[DFT (LDA)] PbCdSe2 [P63mc], -3% uniaxial strain along [11-20]: electron effective mass m* = 0.24 m0
[DFT (PBEsol)] MgTiO3 [R32], 12% unlike-species pairs, R32 ordering (remark: doubtful): electron effective mass m* = 3.38 m0
[DFT (r2SCAN)] Sr2ZrHfO6 [Fm-3m], lattice fixed to that of Sr2ZrTiO6: electron effective mass m* = 0.47 m0
[DFT (LDA)] Cs2MnBr4 [I4/mmm] (remark: not the ground state): electron effective mass m* = 1.30 m0
[r²SCAN+D3(BJ)] C10H10F6IN2P [C2/m] (remark: doubtful): electron effective mass m* = 2.44 m0
[r²SCAN+rVV10] 1T-HfSe2, +1.5% uniaxial deformation along [1-100] (remark: doubtful): electron effective mass m* = 0.48 m0
[M11-L] AlAsSe [P21/m]: electron effective mass m* = 0.33 m0
[DFT (LDA)] huanzalaite (MgWO4), +0.5% (001) biaxial strain: electron effective mass m* = 2.09 m0
[hybrid DFT (HSE06)] Ba2Si3O8 [P21], -0.75% (001) biaxial strain: electron effective mass m* = 0.46 m0
[rVV10] C7H3F2N [P21/m], 6 GPa: electron effective mass m* = 3.68 m0
[DFT (r2SCAN)] Mg4SeSTe2 [P1]: electron effective mass m* = 0.25 m0
[DFT (r2SCAN)] C14H10Br2 [P21/c], 1.5 GPa (remark: doubtful: the result may have an error that comes from the set-up or the analysis): electron effective mass m* = 2.70 m0
[DFT (PBEsol)] Cu2HgSiS4 [I-42m], 4 GPa: electron effective mass m* = 0.15 m0
[hybrid DFT (HSE06)] Ga4BP5 [R3m], 9 GPa: electron effective mass m* = 0.38 m0
[TASK] C4H21NO6 [P21/m], at 2 GPa: electron effective mass m* = 0.90 m0
[r²SCAN+D3(BJ)] OsO2F4 [P61], +1% (0001) biaxial strain: electron effective mass m* = 4.00 m0
[optB88-vdW] 2H-ZnSe, -2.25% uniaxial deformation along [1-100]: electron effective mass m* = 0.09 m0; vs measured: unstrained ZnSe (F-43m): electron mass = 0.17 m_e
[DFT (LDA)] InGa7Se7S [P3m1], 3 GPa: electron effective mass m* = 0.10 m0
[DFT (r2SCAN)] CsY2F7 [Cmmm]: electron effective mass m* = 0.57 m0
[DFT (r2SCAN)] LiLuO2 [I41/amd], +1.5% biaxial strain in the (110) plane, other dimensions held: electron effective mass m* = 0.44 m0
[r²SCAN+D3(BJ)] WSSe [P3m1], +1.5% biaxial strain in the (0001) plane: electron effective mass m* = 0.40 m0
[vdW-DF-C09] NaScPb2O6 [R3]: electron effective mass m* = 0.41 m0
[DFT (LDA)] Bi2YS4I [C2/m]: electron effective mass m* = 0.18 m0
[DFT (r2SCAN)] CaMgC2N4 [R-3m]: electron effective mass m* = 0.83 m0